First-principles data

Within r²SCAN, cubic Cs-Ag-Au compound Cs2AgAu(110) surface (space group Fm-3m) is found to have an ionization energy of 3.01 eV.

cubic V-Ru-Tl compound V6RuTl(110) surface (space group Pm-3) was studied in r²SCAN, where its work function φ equals 3.79 eV.

Within r2SCAN+U, orthorhombic cobalt niobium fluoride CoNbF6 (space group Cmmm) is found to have a formation energy per atom of -2.86 eV atom⁻¹.

tetragonal lanthanum manganese nitride La2MnN2 (space group I4/mmm) was studied in r²SCAN, where its r2SCAN saturation magnetization μ_0M_s equals 0.00 T.

hexagonal sodium niobium oxide NaNbO3 (space group P63/mmc) was studied in r²SCAN, where its crystallographic density Dx equals 3.95 g cm⁻³, its E_compound − E_competing phases equals 528 meV per atom, its cohesive energy per atom equals 5.42 eV atom⁻¹ and its electronic density of states at the Fermi level N(EF) equals 0.12 per eV per atom. In experiments on NaNbO3 (orthorhombic, Pbcm), the density is 4.55 g/cm³.

Within r2SCAN+U+rVV10, orthorhombic chromium tin oxide Cr2SnO5 (space group Pnna) is found to have a calculated Eg (direct) of 2.49 eV.

Within optB86b-vdW, trigonal Sn2Sb2Se5 (space group P-3m1) is found to have a volume of 27.1 Å^3/atom.

orthorhombic Cs-Pb-Bi compound CsPbBi (space group C2221) was studied in r²SCAN, where its formation energy per atom equals -0.43 eV atom⁻¹.

Within r²SCAN, monoclinic manganese hafnium nitride MnHfN (space group P21/m) is found to have a crystallographic density Dx of 10.92 g cm⁻³, a cohesive energy per atom of 6.01 eV atom⁻¹ and an electronic density of states at the Fermi level N(EF) of 0.328 per eV per atom.

Sc3RhO6 (space group R3) was studied in r2SCAN+rVV10, where its calculated band gap Eg equals 2.29 eV.

Within r2SCAN+rVV10, monoclinic cadmium zinc beryllium telluride CdZn2Be2Te5 (space group C2) is found to have a formation energy per atom of -0.49 eV atom⁻¹.

monoclinic iron cobalt rhodium silicide FeCo3Rh4Si4 (space group Pm) was studied in r²SCAN, where its volume equals 12.2 Å^3/atom.

Within r²SCAN, LaCu3O6 (space group C2/c) is found to have a formation energy per atom of -1.40 eV atom⁻¹.

Within r²SCAN, K9Sr2Si3O12(NO3) (space group R3) is found to have a total magnetic moment per atom of 0.00 μB/atom.

orthorhombic titanium carbide Ti3C (space group Immm) was studied in r2SCAN+DMFT at 600 K with a fixed double counting, where its relative DMFT spectral weight of the magnetic ions at the poorer gap edge (taken as 0 for no gap or a gap set by a wide band) equals 0.00 %.

monoclinic lead beryllium fluoride PbBeF6 (space group P21/m) was studied in r²SCAN (remark: the crystal is unstable), where its reaction energy for F2 evolution equals 1.62 eV per molecule.

monoclinic molybdenum technetium bromide MoTcBr7 (space group P2/c) was studied in r2SCAN+rVV10, where its formation energy per atom equals -0.65 eV atom⁻¹.

Within r2SCAN+rVV10, monoclinic GaHF4 (space group P21/c) is found to have a crystallographic density Dx of 4.02 g cm⁻³, an E_compound − E_competing phases of 11 meV per atom and a cohesive energy per atom of 4.00 eV atom⁻¹.

Within r2SCAN+rVV10, orthorhombic Sr-Ag-Bi compound SrAgBi (space group Pnma) is found to have a volume of 28.8 Å^3/atom. Experimentally, SrAgBi (P63/mmc) has a volume of 29.10 Å³/atom (diffraction).

orthorhombic YZr5O9Se2F (space group Pmm2) was studied in r²SCAN, where its volume equals 13.5 Å^3/atom.

cubic copper chromium sulfide CuCr2S4(310) surface (space group Fd-3m) was studied in r²SCAN, where its specific surface energy equals 0.90 J m-2.

Within r²SCAN, orthorhombic Y-Pd-Pt compound Y4PdPt (space group Pmc21) is found to have a volume of 25.4 Å^3/atom.

monoclinic lanthanum bismuth tin sulfide LaBiSnS5 (space group P2/m) was studied in r2SCAN+rVV10, where its formation energy per atom equals -1.12 eV atom⁻¹.

Within a learned potential, on a structure that the potential relaxed and DFT didn't, tetragonal lanthanum cobalt carbide LaCoC (space group P4/mmm) is found to have a MLIP-relaxed volume (no DFT relaxation) of 17.51 Å^3/atom, a ΔEf with both energy and relaxation from an ML potential instead of DFT of -0.152 eV atom⁻¹ and a MLP-predicted formation energy with respect to competing phases for a structure relaxed by the MLP only, without DFT of 88 meV per atom.